DFT results

Compound  Space group  Case  Theory  Remark  Result  experimental value
TaRh2  I41/amd, no. 141  (001) surface, 17.9 Å film  r2SCAN meta-GGA  -  calculated bandgap 0.00 eV  -
KLuO2  P63/mmc, no. 194  -  r2SCAN meta-GGA  -  calculated maximum gap around the Fermi energy 4.265 eV; calculated HOMO-LUMO energy gap ΔEHL 4.265 eV  -
CaLaPd4Ga2  P-6m2, no. 187  -  PET-OMAD-S (machine-learned potential)  -  volume per atom 19.5 Å3/atom  -
Ga6N3P2As  C222, no. 21  S_P, 1 in 4  r2SCAN meta-GGA  -  lattice constant a 5.041 angstrom; b 14.87 angstrom; unit cell dimension c 5.035 angstrom; mean dopant–neighbour distance over the 4 closest atoms 2.399 angstrom; volumetric strain based on volume per atom 0.883 %  -
LuPtSn  P-62m, no. 189  (10-10) surface, 6.4 Å film  vdW-DF2  -  near-Fermi-level density of states (DOS, window half-width ≈ 0.2 eV) 0.722 states/eV per atom  -
VO2  I4/m, no. 87  (100) surface, 15.0 Å film  HSE06 hybrid DFT  -  ionization potential 6.55 eV  -
Ta5Si3  Fmmm, no. 69  Ag_Ta (11-fold site), 1 in 20  TM  doubtful: it includes the strain energy of another functional's geometry  substitution energy E_sub 2.71 eV  -
Ga2Al5N7  C2/m, no. 12  (001) surface, 12.8 Å film  HSE06 hybrid DFT  -  surface energy γ 1.67 J/m²  -
Ba3V2O8  R-3m  Zr substituting for Ba (6-fold site), 16.7% Zr  HSE06 hybrid DFT  -  net μ_spin per cell 2 μ_B  -
Heusler TiNi2Ga  Fm-3m, no. 225  -  r2SCAN meta-GGA  -  enthalpy of formation -0.57 eV per atom  formation enthalpy -170 kJ/mol (give or take 0.023, by high-temperature direct reaction calorimetry)
Cs2AgGaCl6  Fm-3m, no. 225  (110) surface, 7.2 Å film  PET-MAD-S 1.6 (machine-learned potential)  -  surface energy γ 0.21 J/m²  -
CaCo2Si2N  I4/mmm, no. 139  P_N, 1 in 5  DFT-LDA  -  near-Fermi-level density of states (DOS, window half-width ≈ 0.4 eV) 0.429 states/eV per atom  -
delafossite CuGaO2  -  -  HSE06 hybrid DFT  -  calculated maximum gap around the Fermi energy 2.448 eV; calculated HOMO-LUMO energy gap ΔEHL 2.448 eV  band gap 2.55 eV (powder, optical absorption)
Sr2Mg2SiGe  P4mm, no. 99  Zn_Mg, 1 in 8  HSE06 hybrid DFT  -  near-Fermi-level density of states (DOS, window half-width ≈ 0.4 eV) 0.069 states/eV per atom  -
NaAlSi  P4/nmm  (100) surface, 8.2 Å film  DFT (PBEsol)  -  electron affinity 3.30 eV  -
HfNiCuIn  P-3m1, no. 164  Hf_Cu^{0}, 32-atom cell, from the pure elements  r2SCAN meta-GGA  -  energy of formation 2.20 eV  -